Simulation summary

CdCoF4 in Cmmm, +1.5% shear strain between [001] and [100] by DFT (PBE) => net magnetic moment 0.50 μB per atom
La2FeScO6 in P4/mmm, at 5 GPa by DFT (PBEsol) => density of states within about 0.2 eV of the Fermi level 0.379 states/eV per atom, spin polarisation near the Fermi level -77.80 %
D022 tantalum trialuminide, +2% uniaxial strain along [110], other dimensions held by DFT (PBEsol) (remark: without LO-TO splitting) => highest zone-center phonon frequency 362 cm⁻¹
rock-salt SrSe in Fm-3m by DFT-LDA => volume 28.9 Å³ per atom [lab value: volume = 30.23 Å³/atom (diffraction)]